First-principles data

According to PBE+D3(BJ), rhombohedral BaPb<sub>3</sub> in R-3m, no. 166 (+1% uniaxial strain parallel to [0001]) has a computed band gap of 0.00 eV. In experiments on unstrained BaPb3 (R-3m), the band gap is 0 eV (a metal, no gap).

According to DFT (PBEsol), half-Heusler GeHfPt (remark: doubtful) has a static dielectric constant of 20.3.

According to optB88-vdW, monoclinic CGeSi<sub>6</sub> in Cm, no. 8 ((100) biaxial strain, ε = -1.2%) has a density of states within about 0.2 eV of the Fermi level of 0.090 states/eV per atom, an energy relative to the unstrained cell of 3.406 meV/atom and a mean in-plane stress, positive in tension of -2.413 GPa.

According to DFT (PBE), hcp copper in P6<sub>3</sub>/mmc, no. 194 has a lowest optical phonon at the zone centre (negative if imaginary) of 98.67 cm⁻¹.